DFT results

NaBaP3O9 [P212121, No. 19] by SCAN -> volume 13.9 Å³ per atom [measured: volume 14.02 Å³/atom (diffraction)]
BaNd2Ti3O10 [P21/m] by HSE06 hybrid DFT (remark: it relaxed far from the starting structure) -> volume 13.1 Å³ per atom [measured: volume 12.99 Å³/atom (diffraction)]
matlockite-type bismuthyl chloride by r2SCAN+rVV10 -> volume 18.6 Å³ per atom [measured: volume 18.59 Å³/atom (diffraction)]
RbTi2(PO4)3 [R-3c] by revPBE+D3 -> volume 13.3 Å³ per atom [measured: volume 12.97 Å³/atom (295 K, diffraction)]